First-principles data

According to DFT-r2SCAN, Ag3LiO4 in P-43n has a V/N of 12.1 Å³ per atom.
At the r2SCAN+rVV10 level, PdPtRu2Te8 in P-1 shows a volumetric mass density of 9.12 g/cc, a signed distance to the hull of all other phases (positive above) of 76 meV/atom, an atomisation energy per atom of 3.99 eV per atom and a density of states at the Fermi energy of 0.68 per eV per atom.
At the DFT-HSE06 level, CuKSe3Zr in Cmcm shows a calculated smallest valence-to-conduction band separation at the same k-point of 1.01 eV and a calculated fundamental gap including spin–orbit effects of 0.94 eV. Experiment gives it a band gap of 0.9 eV (powder, diffuse reflectance).
According to r2SCAN+rVV10, KN2O3Ti4 in P-6m2 has a V/N of 10.6 Å³ per atom.
At the r2SCAN+U level, MnNi3O6 in R3 shows a ΔEf of -1.30 eV per atom.
According to DFT-r2SCAN, BCa3N3 in P4/mmm has a high-frequency dielectric constant ε∞ (r2SCAN) of 4.89.
At the r2SCAN+U level, Mo3O12Rh2 in C2/c shows an elastic shear modulus of 28 GPa and a Young's modulus E of 65 GPa.
At the DFT-r2SCAN level, Au3Al8 in Cmmm shows a calculated band gap of 0.00 eV.
According to a learned potential, on a structure that the potential relaxed and DFT didn't, CuTaO3 in Im-3 has a volume of the MLFF-optimized structure without DFT optimization of 10.99 Å³ per atom, an energy of formation ΔEf from a machine-learned interatomic potential at the geometry optimized with that potential rather than DFT of -2.245 eV per atom and a machine-learned force field energy above the hull of competing phases (MLFF-optimised geometry, not optimised by DFT) of 82 meV/atom.
According to DFT-r2SCAN, MgPdTeO6 in P-31c has a high-frequency dielectric constant ε∞ (r2SCAN) of 5.04.
At the r2SCAN+rVV10 level, CaYSi2Te6 in P-1 shows a volumetric mass density of 5.18 g/cc, a signed distance to the hull of all other phases (positive above) of 79 meV/atom, an atomisation energy per atom of 3.91 eV per atom and a density of states at the Fermi energy of 0.43 per eV per atom.
At the DFT-r2SCAN level, CuGe4LaNiY5 in P2/c (remark: the magnetic order is undecided) shows a maximum atomic magnetic moment μ_max of 0.11 μB, a spontaneous magnetization of 0.04 T and a modulus of the electron spin polarization P(EF) of 22 %.